| crystal | symmetry | system | theory | result | experiment |
|---|---|---|---|---|---|
| MoNa2F6 | P-31m, #162 | - | GGA-PBEsol | calculated band gap 0.00 eV | - |
| UAsTe | P4/nmm, #129 | (001) in-plane biaxial strain of +3% | GGA-PBEsol | density of states within about 0.2 eV of the Fermi energy 2.843 states/eV per atom; spin polarisation of the electronic states near the Fermi level 88.29 %; highest spin moment of any atom 1.965 Bohr magnetons; strain energy 14.85 meV per atom; average in-plane stress (tensile positive) 3.214 GPa | unstrained UAsTe (I4/mmm): ordered moment 1.29 μB (for U, neutron diffraction) |
| Zn3Cd3Se5Te | P3m1, #156 | (0001) in-plane biaxial strain of -0.8% | MS-PBEl | atomic volume 26.9 A^3/atom | - |
| GaMnGe | P4/nmm, #129 | (001) in-plane biaxial strain of +2.4% | WC | magnetic moment 0.54 μ_B/atom | unstrained GaMnGe (P4/nmm): net moment 0.553 μB/atom (at 4.2 K, from the saturation magnetisation) |